* LiAsCr<sub>4</sub>O<sub>8</sub> in No. 44: PW91 m<sub>e</sub>* 0.89 mₑ
* CdHg<sub>2</sub>Zn<sub>3</sub>O<sub>6</sub> in No. 8, biaxially strained by +3% in the (100) plane: PET-OMat-S (machine-learned potential) strain-induced change in total energy 8.710 meV atom⁻¹, ⟨σ<sub>∥</sub>⟩ (tension positive) 3.075 GPa
* SnSi3 in P-4m2, on the lattice of Si3Ge: DFT (PBE) lowest zone-centre optic mode frequency (negative when imaginary) 58.49 cm⁻¹
* NaBiTiSnO<sub>6</sub> in No. 146, -2% [11-20] uniaxial strain: SCAN directional harmonic mean hole mass ⟨1/m<sub>h</sub>*⟩⁻¹ 1.620 mₑ
* alpha-berlinite (AlPO<sub>4</sub>), under 15 GPa pressure: DFT (PBE) volumetric change -24.09 %
* PbTiO<sub>3</sub> in No. 221, under 5 GPa pressure: rVV10 volume per atom 12.3 Å^3/atom; vs experiment: PbTiO3 (P4mm) at ambient pressure: volume 12.68 Å³/atom (298 K, diffraction)
* In<sub>3</sub>GaS<sub>4</sub> in No. 97, under 0.5 GPa pressure: HSEsol calculated band gap 0.65 eV
* NaLaFeTaO<sub>6</sub> in No. 216: DFT (PBEsol) E<sub>form</sub> -2.54 eV per atom